DFT results

When bütschliite K2CaC2O6 (-1.5% biaxial strain parallel to (0001)) is calculated with DFT (r2SCAN), the lattice constant a is 5.315 Å, the lattice constant c is 18.30 Å, the density is 2.651 g/cm³, the mean distance to the nearest neighbour is 1.659 Å, the shortest distance from K to its first shell of neighbours is 2.802 Å and the longest distance from K to its first shell of neighbours is 2.903 Å. In experiments on unstrained K2CaC2O6 (bütschliite, R-3m), a = 5.382, c = 18.156 Å and the density is 2.61 g/cm³ (X-ray density).

When zirconium tungsten molybdenum sulfide (ZrWMo2S8) in Pmm2 (under uniaxial strain of +2% in the [100] direction) is calculated with PBE+D3(BJ), the lattice constant a is 3.293 Å, the lattice constant b is 11.96 Å, the lattice constant c is 5.604 Å, the density is 5.443 g/cm³, the mean distance to the nearest neighbour is 2.426 Å and the shortest distance from S to its first shell of neighbours is 2.411 Å.

We ran DFT-PBE on manganese aluminum gallium carbide (Mn6AlGaC2) in Fm-3m and found that its lattice constant a is 7.623 Å, its density is 6.753 g/cm³, its mean distance to the nearest neighbour is 2.064 Å, its shortest distance from Al to its first shell of neighbours is 2.695 Å and its longest distance from Al to its first shell of neighbours is 2.695 Å.

When CaTi2Pb2 in P4/nmm (at 8 GPa) is calculated with DFT-PBEsol, the lattice constant a is 4.228 Å, the lattice constant c is 12.65 Å, the density is 8.083 g/cm³, the mean distance to the nearest neighbour is 2.818 Å, the shortest distance from Ti to its first shell of neighbours is 2.634 Å and the longest distance from Ti to its first shell of neighbours is 2.989 Å.

We ran rev-vdW-DF2 on manganese bismuth telluride (MnBi2Te4) in R-3m and found that its lattice constant a is 4.317 Å, its lattice constant c is 41.09 Å, its density is 7.386 g/cm³ and its mean distance to the nearest neighbour is 2.995 Å. When it is measured, a = 4.328, c = 40.912 Å (single crystal, single-crystal X-ray diffraction).

We ran DFT-PBE on GeCTe4 in C2 (at 1 gigapascals) and found that its lattice constant a is 12.01 Å, its lattice constant b is 6.526 Å, its lattice constant c is 10.68 Å, its density is 5.090 g/cm³, its mean distance to the nearest neighbour is 2.332 Å and its shortest distance from Ge to its first shell of neighbours is 2.619 Å.

We ran DFT-PBEsol on indium gallium phosphide (In3Ga4P7) in R3m (-1.5% biaxial strain parallel to (0001)) and found that its lattice constant a is 3.916 Å, its lattice constant c is 69.03 Å, its density is 4.566 g/cm³, its mean distance to the nearest neighbour is 2.389 Å, its shortest distance from P to its first shell of neighbours is 2.341 Å and its longest distance from P to its first shell of neighbours is 2.536 Å.

We ran PBE+U on cesium magnesium iron fluoride (Cs3MgFe2F9) in P63/mmc and found that its lattice constant a is 6.217 Å and its lattice constant c is 14.83 Å.

When AgZn intermetallic in P4/mmm (initial space group P4/mmm) is calculated with DFT-PBEsol, the lattice constant a is 3.075 Å, the lattice constant c is 3.209 Å, the density is 9.483 g/cm³, the mean distance to the nearest neighbour is 2.702 Å and the shortest distance from Ag to another atom is 2.702 Å.

We ran DFT-PBEsol on strontium zirconium ruthenium silicide (SrZrRu6Si4) in P6/mmm (at 8 gigapascals) and found that its lattice constant a is 5.400 Å, its lattice constant c is 7.184 Å, its density is 8.214 g/cm³, its mean distance to the nearest neighbour is 2.488 Å, its shortest distance from Ru to its first shell of neighbours is 2.351 Å and its longest distance from Ru to its first shell of neighbours is 2.700 Å.

When ZrTi3NbN5 in I4mm (+3% biaxial strain in the (001) plane) is calculated with DFT-PBE, the lattice constant a is 3.185 Å, the lattice constant c is 21.51 Å, the density is 6.053 g/cm³, the mean distance to the nearest neighbour is 2.103 Å, the shortest distance from Ti to its first shell of neighbours is 2.050 Å and the longest distance from Ti to its first shell of neighbours is 2.252 Å.

We ran DFT-PBE on lanthanum scandium aluminum oxide (LaScAl2O6) in P4/mmm (at 10 gigapascals) and found that its lattice constant a is 3.684 Å, its lattice constant c is 7.351 Å, its density is 5.556 g/cm³, its mean distance to the nearest neighbour is 1.975 Å, its shortest distance from O to its first shell of neighbours is 1.780 Å and its longest distance from O to its first shell of neighbours is 1.895 Å.

When hafnium zirconium oxide (Hf2ZrO6) in Immm is calculated with DFT-PBE, the lattice constant a is 3.598 Å, the lattice constant b is 5.088 Å, the lattice constant c is 10.79 Å, the density is 9.149 g/cm³ and the mean distance to the nearest neighbour is 2.197 Å.

We ran DFT-PBE on Pt6GeSi2 in P-62m and found that its lattice constant a is 6.668 Å, its lattice constant c is 3.566 Å, its density is 15.71 g/cm³, its mean distance to the nearest neighbour is 2.457 Å, its shortest distance from Si to its first shell of neighbours is 2.383 Å and its longest distance from Si to its first shell of neighbours is 2.383 Å.

We ran DFT-PBEsol on K2HgO2 in I4/mmm (+0.5% uniaxial strain along [110]) and found that its lattice constant a is 3.901 Å, its lattice constant c is 13.93 Å, its density is 4.869 g/cm³, its mean distance to the nearest neighbour is 2.238 Å, its shortest distance from O to its first shell of neighbours is 1.980 Å and its longest distance from O to its first shell of neighbours is 1.980 Å. Measurements on unstrained K2HgO2 (I4/mmm) find a = 3.928, c = 13.88 Å (diffraction).

We ran DFT-PBEsol on InAl2B2N5 in R3m and found that its lattice constant a is 2.973 Å, its lattice constant c is 37.28 Å, its density is 4.546 g/cm³ and its mean distance to the nearest neighbour is 1.715 Å.

When Pb3GeTeSe3 in Cm is calculated with DFT-PBE, the lattice constant a is 8.997 Å, the lattice constant b is 8.891 Å, the lattice constant c is 6.175 Å, the density is 7.118 g/cm³, the mean distance to the nearest neighbour is 2.866 Å and the β of the conventional cell is 90.14 °.

We ran DFT-PBEsol on Ga2AlBP4 in Pm (-3% biaxial strain in the (001) plane) and found that its lattice constant a is 5.917 Å, its lattice constant b is 3.544 Å, its lattice constant c is 6.508 Å, its density is 3.663 g/cm³, its mean distance to the nearest neighbour is 2.139 Å and its shortest distance from Al to its first shell of neighbours is 2.288 Å.

We ran rev-vdW-DF2 on WGeSiO6 in P2 (at 9 GPa) and found that its lattice constant a is 5.224 Å, its lattice constant b is 4.151 Å, its lattice constant c is 5.794 Å, its density is 5.202 g/cm³, its mean distance to the nearest neighbour is 1.677 Å and its shortest distance from W to its first shell of neighbours is 1.746 Å.

When MoSiC2 in P3m1 (+0.8% biaxial strain parallel to (0001)) is calculated with DFT-PBE, the lattice constant a is 3.143 Å, the lattice constant c is 5.549 Å, the density is 5.178 g/cm³, the mean distance to the nearest neighbour is 1.945 Å, the shortest distance from C to its first shell of neighbours is 1.901 Å and the longest distance from C to its first shell of neighbours is 2.116 Å.

When ZrHf3Si4 in Pmm2 (at 12 GPa) is calculated with DFT-PBE, the lattice constant a is 3.822 Å, the lattice constant b is 7.599 Å, the lattice constant c is 4.467 Å, the density is 9.459 g/cm³, the mean distance to the nearest neighbour is 2.692 Å and the shortest distance from Si to its first shell of neighbours is 2.689 Å.

We ran DFT-PBE on Ba4Zn2AsPBi2 in Cm (+3% biaxial strain parallel to (001)) and found that its lattice constant a is 16.07 Å, its lattice constant b is 7.092 Å, its lattice constant c is 7.084 Å, its density is 5.602 g/cm³, its mean distance to the nearest neighbour is 2.951 Å and its shortest distance from Bi to its first shell of neighbours is 2.932 Å.

When platinum nickel silicide (PtNiSi) in F-43m is calculated with DFT-PBEsol, the lattice constant a is 5.544 Å, the density is 10.98 g/cm³ and the mean distance to the nearest neighbour is 2.401 Å.

When barium cobalt chromium oxide (Ba5CoCr4O14) in P-3m1 is calculated with PBE+U, the lattice constant a is 5.776 Å and the lattice constant c is 12.09 Å.

When TiAl3-type VPt3 (under uniaxial strain of -1% in the [110] direction) is calculated with DFT-PBEsol, the lattice constant a is 3.824 Å, the lattice constant c is 7.867 Å, the density is 18.37 g/cm³, the mean distance to the nearest neighbour is 2.690 Å, the shortest distance from V to its first shell of neighbours is 2.690 Å and the longest distance from V to its first shell of neighbours is 2.743 Å. Experiment gives unstrained VPt3 (I4/mmm) a = 3.846, c = 7.796 Å.

We ran DFT-PBEsol on InN (indium nitride) (-0.75% biaxial strain parallel to (0001)) and found that its lattice constant a is 3.505 Å, its lattice constant c is 5.737 Å, its density is 7.011 g/cm³, its mean distance to the nearest neighbour is 2.145 Å, its shortest distance from N to its first shell of neighbours is 2.145 Å and its longest distance from N to its first shell of neighbours is 2.157 Å. Measurements on unstrained InN (P63mc) find a density of 6.81 g/cm³ (298 K). Measurements on unstrained InN (hexagonal, P63mc) find a = 3.54, c = 5.705 Å.

When Gd3Au3As4 in I-43d is calculated with PBE+U, the lattice constant a is 9.627 Å.

When Al4AsP3 in P-43m (+0.75% biaxial strain parallel to (111)) is calculated with DFT-PBEsol, the lattice constant a is 5.547 Å, the density is 2.683 g/cm³, the mean distance to the nearest neighbour is 2.389 Å, the shortest distance from As to its first shell of neighbours is 2.436 Å, the longest distance from As to its first shell of neighbours is 2.445 Å and the strain normal to the (111) plane is -0.419 %.

We ran DFT-PBEsol on rock-salt hafnium nitride in Fm-3m (+1.2% biaxial strain parallel to (111)) and found that its lattice constant a is 4.526 Å, its density is 13.79 g/cm³, its mean distance to the nearest neighbour is 2.263 Å, its shortest distance from N to its first shell of neighbours is 2.263 Å, its longest distance from N to its first shell of neighbours is 2.263 Å and its strain normal to the (111) plane is -1.137 %. In the lab, unstrained HfN (cubic, Fm-3m) shows a = 4.526 Å and a density of 13.9 g/cm³.

When Mg2NiH4 (magnesium nickel hydride) in Cmmm is calculated with DFT-PBEsol, the lattice constant a is 6.126 Å, the lattice constant b is 6.361 Å, the lattice constant c is 6.484 Å, the density is 2.927 g/cm³ and the mean distance to the nearest neighbour is 1.727 Å. Measurements on Mg2NiH4 (C2/c) find a density of 2.72 g/cm³.

We ran PBE+U on rubidium iron nickel fluoride (Rb2FeNiF6) in R3m and found that its lattice constant a is 6.080 Å and its lattice constant c is 29.49 Å.

We ran DFT-PBEsol on Ag6AsPO8 in P23 and found that its lattice constant a is 6.044 Å, its density is 6.626 g/cm³, its mean distance to the nearest neighbour is 1.900 Å, its shortest distance from P to its first shell of neighbours is 1.565 Å and its longest distance from P to its first shell of neighbours is 1.565 Å.